Simulation summary

HSE06 hybrid DFT run on Zn4HgSeTe4 (Cm), +0.75% biaxial strain in the (001) plane finished: lattice parameter a = 22.75 angstrom, unit-cell edge length b = 4.369 angstrom, unit cell dimension c = 6.076 angstrom, density ρ = 6.003 g cm⁻³, average nearest-neighbor distance = 2.614 angstrom, minimum distance from Te to its nearest neighbors = 2.652 angstrom
r2SCAN meta-GGA run on IrSr2H5 (I4mm) finished: lattice parameter a = 5.330 angstrom, unit cell dimension c = 7.838 angstrom, density ρ = 5.556 g cm⁻³, average nearest-neighbor distance = 1.942 angstrom [experiment: IrSr2H5 (fluorite-type metal lattice, Fm-3m): density = 5.46 g/cm³]
r2SCAN meta-GGA run on InGaNAs (Pmn21), -2% biaxial strain in the (001) plane finished: lattice parameter a = 3.703 angstrom, unit-cell edge length b = 7.323 angstrom, unit cell dimension c = 5.427 angstrom, density ρ = 6.172 g cm⁻³, average nearest-neighbor distance = 2.113 angstrom, minimum distance from Ga to its nearest neighbors = 1.932 angstrom
r2SCAN meta-GGA run on ordered ZnS0.875Se0.125 (P3m1) finished: lattice parameter a = 3.832 angstrom, unit cell dimension c = 25.10 angstrom, density ρ = 4.298 g cm⁻³, average nearest-neighbor distance = 2.340 angstrom
r2SCAN meta-GGA run on InPdIrSc (I-4m2) finished: lattice parameter a = 4.387 angstrom, unit cell dimension c = 7.041 angstrom, density ρ = 11.24 g cm⁻³, average nearest-neighbor distance = 2.812 angstrom
GGA-PBEsol run on BiSeO (I4/mmm), +1% uniaxial strain along [001] finished: lattice parameter a = 3.967 angstrom, unit cell dimension c = 15.53 angstrom, density ρ = 8.258 g cm⁻³, average nearest-neighbor distance = 2.356 angstrom, minimum distance from Se to its nearest neighbors = 2.360 angstrom, distance from selenium to the furthest atom in its first coordination sphere = 2.360 angstrom
r2SCAN meta-GGA run on 8H-carborundum, -1.5% uniaxial strain along [0001] finished: lattice parameter a = 3.082 angstrom, unit cell dimension c = 19.83 angstrom, density ρ = 3.265 g cm⁻³, average nearest-neighbor distance = 1.868 angstrom, minimum distance from C to its nearest neighbors = 1.867 angstrom, distance from carbon to the furthest atom in its first coordination sphere = 1.883 angstrom [experiment: unstrained SiC (8H, P63mc): a = 3.079, c = 20.147 Å (300 K); unstrained SiC (α, P63mc): density = 3.17 g/cm³ (ceramic, sintered with B and Al additions, about 99% dense)]
r2SCAN meta-GGA run on Pt4Cu (I4/m) finished: lattice parameter a = 6.132 angstrom, unit cell dimension c = 3.890 angstrom, density ρ = 19.16 g cm⁻³, average nearest-neighbor distance = 2.701 angstrom, minimum distance from Cu to its nearest neighbors = 2.713 angstrom, distance from copper to the furthest atom in its first coordination sphere = 2.751 angstrom
r2SCAN meta-GGA run on CsI2 (C2/m), -2% biaxial strain in the (100) plane finished: lattice parameter a = 7.390 angstrom, unit-cell edge length b = 7.226 angstrom, unit cell dimension c = 12.58 angstrom, density ρ = 3.940 g cm⁻³, average nearest-neighbor distance = 3.323 angstrom, minimum distance from Cs to its nearest neighbors = 3.799 angstrom
GGA-PBEsol run on Au3FrS2 (C2/m) finished: lattice parameter a = 10.67 angstrom, unit-cell edge length b = 6.197 angstrom, unit cell dimension c = 5.329 angstrom, density ρ = 8.276 g cm⁻³, average nearest-neighbor distance = 2.557 angstrom, average bond length from Au to its 2 closest atoms = 2.318 angstrom
r2SCAN meta-GGA run on MoWSi4C6 (P3m1) finished: lattice parameter a = 3.096 angstrom, unit cell dimension c = 16.17 angstrom, density ρ = 5.744 g cm⁻³, average nearest-neighbor distance = 1.909 angstrom
r2SCAN meta-GGA run on Al2In2AsP3 (P3m1) finished: lattice parameter a = 4.041 angstrom, unit cell dimension c = 13.37 angstrom, density ρ = 3.966 g cm⁻³, average nearest-neighbor distance = 2.447 angstrom
r2SCAN meta-GGA run on LaPtSbO6 (P312), -1.6% biaxial strain in the (0001) plane finished: lattice parameter a = 5.189 angstrom, unit cell dimension c = 5.319 angstrom, density ρ = 7.386 g cm⁻³, average nearest-neighbor distance = 2.041 angstrom, minimum distance from O to its nearest neighbors = 1.989 angstrom, distance from oxygen to the furthest atom in its first coordination sphere = 2.007 angstrom
GGA-PBEsol run on PtW (Pmma) finished: lattice parameter a = 4.470 angstrom, unit-cell edge length b = 2.731 angstrom, unit cell dimension c = 4.932 angstrom, density ρ = 20.90 g cm⁻³, average nearest-neighbor distance = 2.731 angstrom
r2SCAN meta-GGA run on LaYO3 (lanthanum yttriate) (P-3m1) finished: lattice parameter a = 3.798 angstrom, unit cell dimension c = 11.98 angstrom, density ρ = 6.119 g cm⁻³, average nearest-neighbor distance = 2.350 angstrom, minimum distance from La to its nearest neighbors = 2.308 angstrom, distance from lanthanum to the furthest atom in its first coordination sphere = 2.684 angstrom
r2SCAN meta-GGA run on HfTi2Zn3 (P4/mmm) finished: lattice parameter a = 3.177 angstrom, unit cell dimension c = 9.519 angstrom, density ρ = 8.129 g cm⁻³, average nearest-neighbor distance = 2.726 angstrom
r2SCAN meta-GGA run on SnSi4C (Imm2) finished: lattice parameter a = 3.667 angstrom, unit-cell edge length b = 3.780 angstrom, unit cell dimension c = 16.05 angstrom, density ρ = 3.629 g cm⁻³, average nearest-neighbor distance = 2.221 angstrom, minimum distance from Sn to its nearest neighbors = 2.261 angstrom
HSE06+D3 run on HfS3 (hafnium trisulphide) (P21/m), +2% uniaxial strain along [100] finished: lattice parameter a = 5.181 angstrom, unit-cell edge length b = 3.569 angstrom, unit cell dimension c = 9.097 angstrom, density ρ = 5.463 g cm⁻³, average nearest-neighbor distance = 2.310 angstrom, minimum distance from S to its nearest neighbors = 2.057 angstrom [experiment: HfS3 (P21/m): a = 5.092, b = 3.595, c = 8.967 Å (diffraction, on the paper's own axes); unstrained HfS3 (P21/m): density = 5.7 g/cm³]
GGA-PBEsol run on GeS2 (germanium(IV) sulfide) (Fdd2), -0.8% uniaxial strain along [010] finished: lattice parameter a = 11.02 angstrom, unit-cell edge length b = 22.37 angstrom, unit cell dimension c = 7.976 angstrom, density ρ = 2.771 g cm⁻³, average nearest-neighbor distance = 2.228 angstrom, minimum distance from S to its nearest neighbors = 2.226 angstrom [experiment: GeS2 (Fdd2): a = 11.66, b = 22.34, c = 6.86 Å (diffraction, on the paper's own axes); unstrained GeS2 (orthorhombic, Fdd2): density = 3.01 g/cm³]
r2SCAN meta-GGA run on Sn2LiI5 (C2), +1% uniaxial strain along [100] finished: lattice parameter a = 14.29 angstrom, unit-cell edge length b = 6.341 angstrom, unit cell dimension c = 10.04 angstrom, density ρ = 4.519 g cm⁻³, average nearest-neighbor distance = 2.993 angstrom, minimum distance from I to its nearest neighbors = 2.895 angstrom
r2SCAN+D3(BJ) run on 2H-SnS2 (P-3m1) finished: lattice parameter a = 3.658 angstrom, unit cell dimension c = 5.944 angstrom, density ρ = 4.407 g cm⁻³, average nearest-neighbor distance = 2.569 angstrom, minimum distance from S to its nearest neighbors = 2.569 angstrom, distance from sulfur to the furthest atom in its first coordination sphere = 2.569 angstrom [experiment: a = 3.65, c = 5.9 Å (1T layered), density = 4.5 g/cm³ (288 to 298 K)]
r2SCAN meta-GGA run on Ca2MgS3 (P-3m1) finished: lattice parameter a = 3.914 angstrom, unit cell dimension c = 9.595 angstrom, density ρ = 2.618 g cm⁻³, average nearest-neighbor distance = 2.744 angstrom
r2SCAN meta-GGA run on beta-gallia (C2/m), -1.5% biaxial strain in the (010) plane finished: lattice parameter a = 12.07 angstrom, unit-cell edge length b = 3.068 angstrom, unit cell dimension c = 5.721 angstrom, density ρ = 6.051 g cm⁻³, average nearest-neighbor distance = 1.848 angstrom, minimum distance from O to its nearest neighbors = 1.819 angstrom [experiment: Ga2O3 (C2/m): a = 4.982, c = 13.433 Å (298 K, on the paper's own axes); unstrained Ga2O3 (β, C2/m): density = 5.95 g/cm³]
r2SCAN meta-GGA run on SrSnO3 (strontium tin oxide) (Cmcm), +0.8% uniaxial strain along [100] finished: lattice parameter a = 3.213 angstrom, unit-cell edge length b = 10.76 angstrom, unit cell dimension c = 7.702 angstrom, density ρ = 6.347 g cm⁻³, average nearest-neighbor distance = 2.172 angstrom, minimum distance from Sr to its nearest neighbors = 2.493 angstrom [experiment: unstrained SrSnO3 (perovskite, Pnma): density = 6.434 g/cm³ (from unit-cell volume)]
r2SCAN meta-GGA run on trigonal BaSi2 (P-3m1), -0.75% biaxial strain in the (11-20) plane finished: lattice parameter a = 4.038 angstrom, unit cell dimension c = 5.338 angstrom, density ρ = 4.238 g cm⁻³, average nearest-neighbor distance = 2.714 angstrom, minimum distance from Si to its nearest neighbors = 2.426 angstrom, distance from silicon to the furthest atom in its first coordination sphere = 2.437 angstrom [experiment: BaSi2 (high-pressure form, EuGe2 type, P-3m1): density = 4.26 g/cm³; unstrained BaSi2 (P-3m1): a = 4.061, c = 5.293 Å (polycrystal, powder XRD)]
r2SCAN meta-GGA run on Ga2NAs (P3m1), +1% biaxial strain in the (11-20) plane finished: lattice parameter a = 3.617 angstrom, unit cell dimension c = 12.01 angstrom, density ρ = 5.630 g cm⁻³, average nearest-neighbor distance = 2.118 angstrom, minimum distance from N to its nearest neighbors = 1.948 angstrom, distance from nitrogen to the furthest atom in its first coordination sphere = 2.171 angstrom
r2SCAN meta-GGA run on PdIn (Pm-3m) finished: lattice parameter a = 3.267 angstrom, density ρ = 10.54 g cm⁻³, average nearest-neighbor distance = 2.829 angstrom, minimum distance from In to its nearest neighbors = 2.829 angstrom, distance from indium to the furthest atom in its first coordination sphere = 2.829 angstrom [experiment: a = 3.243 Å]
r2SCAN meta-GGA run on In4GaAsSb4 (Imm2), at 6 GPa finished: lattice parameter a = 4.368 angstrom, unit-cell edge length b = 4.366 angstrom, unit cell dimension c = 30.88 angstrom, density ρ = 6.153 g cm⁻³, average nearest-neighbor distance = 2.649 angstrom, minimum distance from In to its nearest neighbors = 2.599 angstrom
HSE06 hybrid DFT run on BeCd2ZnTe4 (R3m), +1% biaxial strain in the (0001) plane finished: lattice parameter a = 4.435 angstrom, unit cell dimension c = 43.38 angstrom, density ρ = 5.458 g cm⁻³, average nearest-neighbor distance = 2.633 angstrom, minimum distance from Be to its nearest neighbors = 2.419 angstrom, distance from beryllium to the furthest atom in its first coordination sphere = 2.650 angstrom
r2SCAN meta-GGA run on NiK2Sr2O2Se2 (I4/mmm) finished: lattice parameter a = 4.210 angstrom, unit cell dimension c = 21.44 angstrom, density ρ = 4.387 g cm⁻³, average nearest-neighbor distance = 2.623 angstrom
r2SCAN meta-GGA run on Al2CoFe (Fm-3m), at 15 GPa finished: lattice parameter a = 5.538 angstrom, density ρ = 6.597 g cm⁻³, average nearest-neighbor distance = 2.398 angstrom, minimum distance from Fe to its nearest neighbors = 2.398 angstrom, distance from iron to the furthest atom in its first coordination sphere = 2.398 angstrom, volume change = -6.376 %
r2SCAN meta-GGA run on NbCuO3 (C2/m), -3% biaxial strain in the (100) plane finished: lattice parameter a = 9.656 angstrom, unit-cell edge length b = 8.293 angstrom, unit cell dimension c = 6.545 angstrom, density ρ = 5.189 g cm⁻³, average nearest-neighbor distance = 1.836 angstrom, minimum distance from O to its nearest neighbors = 1.792 angstrom [experiment: NbCuO3 (C2/m): a = 9.499, b = 8.439, c = 6.768 Å (powder X-ray diffraction, on the paper's own axes)]